First-principles data

- potassium tetrasilicate (No. 176): optB88-vdW calculated band gap 4.82 eV
- Pt-Hg compound PtHg (No. 123): RPBE volume 18.6 Å³ per atom [lab value: volume = 16.88 Å³/atom (diffraction)]
- gallium tin selenide Ga4SnSe7 (No. 7): rev-vdW-DF2 energy of formation -0.55 eV per atom
- spinel cadmium thioindate, r2SCAN-optimized structure: G₀W₀@PBE calculated band gap 2.06 eV [lab value: band gap = 2.3 eV (spinel)]